According to PET-MAD-S 1.6 (machine-learned potential), α-silicon nitride has a volume per atom of 10 Å³/atom. As measured, it has a volume of 10.49 Å³/atom (diffraction).
According to SCAN, ScGe₂SbS₅ [#156] (remark: doubtful: it includes the strain energy of another functional's geometry) has a ΔHf of -0.7 eV/atom.
At the r²SCAN level, SnGe₃S₂Se₂ [#6] (+0.8% biaxial strain in the (001) plane) shows a calculated bandgap of 1.3 eV.
According to GGA-PBE, FeBiI [#31] has a net magnetic moment μ of 0.6 μ_B/atom.
According to LCBOP (force field), C [R-3] has a volume per atom of 6 Å³/atom. In experiments on C (Fd-3m), the volume is 5.67 Å³/atom (313 K, diffraction).
At the DFT-LDA level, Sn₃GeSi₂N₈ [#44] shows a direction-averaged hole mass mh (harmonic mean) of 0.889 mₑ.
At the SevenNet-0 (machine-learned potential) level, Fe₂CoPt₃Ni₂ [#65] shows an arithmetic mean of the Voigt and Reuss shear moduli of 59.15 GPa, a VRH Young's modulus of 158.1 GPa, a Poisson's ratio from the Hill-averaged bulk and shear moduli of 0.336, a polycrystalline longitudinal elastic wave velocity vl of 4.124 km s⁻¹, a transverse acoustic velocity vT in polycrystalline form of 2.049 km s⁻¹ and a Debye temperature derived from elastic moduli of 292.2 K.
At the HSE06@PBE level, a 2D form of SrBrI shows a calculated bandgap of 5.5 eV.